the RPA on the bulk modulus (on r2SCAN's orbitals) predicts that Bi2Al4O9 (space group Pbam) has a B0 (RPA) of 120.7 GPa. Measurements on it find a bulk modulus of 122 GPa (synchrotron powder XRD in diamond anvil cell).
r2SCAN gives TiPdGe (space group Pnma, #62) an elastic shear modulus of 75 GPa and a tensile modulus of 196 GPa.
r2SCAN gives YMnGe2 (space group Pbam) a cell volume per atom of 19.0 Å³/atom.
r2SCAN predicts that Ti5ZnGa3 (space group P63/mcm) has a cell volume per atom of 15.8 Å³/atom.
diffusion Monte Carlo on cohesion (with LDA's fixed nodes, against r2SCAN) predicts that PbFCl-type calcium chlorofluoride has a change in cohesive energy on going from DFT to diffusion QMC of -0.06 eV/atom.
r2SCAN gives In2Ti2O7 (space group C2/m, #12) a cell volume per atom of 13.7 Å³/atom.
r2SCAN predicts that LiBa2ZnFeN3 (space group Cc) has a ΔHf of -0.52 eV/atom.
r2SCAN gives TaCo2Al5 (space group I4/mmm, #139) a K0 of 162 GPa.
r2SCAN gives Cs2KSbBr6 (space group Fm-3m) a D_calc of 3.67 g/cm3, an energy above the lowest-energy combination of other phases of 32 meV atom⁻¹ and a cohesive energy of 2.79 eV/atom.
r2SCAN predicts that a (111)-oriented 1201-type TlSr2CuO5 surface has a surface energy of 0.87 J m-2.
r2SCAN+rVV10 gives a (011)-oriented C11H15BF2 surface (space group P-1, #2) an ionization energy of 5.53 eV.
the RPA on formation and cohesion (on r2SCAN's orbitals) predicts that Ca4As2S (space group I-42d, #122) has a RPA atomization energy per atom of 3.67 eV/atom.
r2SCAN+rVV10 predicts that ordered CdSe0.875S0.125 (space group F-43m, #216) has an elastic shear modulus of 15 GPa and a tensile modulus of 40 GPa.
r2SCAN gives Hf2Ni3Ga5 (space group Cmc2_1, #36) a K0 of 145 GPa.
r2SCAN gives Y2MnFeO6 (space group P2_1/c, #14) a ΔHf of -2.91 eV/atom.
r2SCAN+rVV10 predicts that Zn5TeSe4 (space group I-4) has a D_calc of 5.45 g/cm3, an energy above the lowest-energy combination of other phases of 10 meV atom⁻¹ and a cohesive energy of 2.93 eV/atom.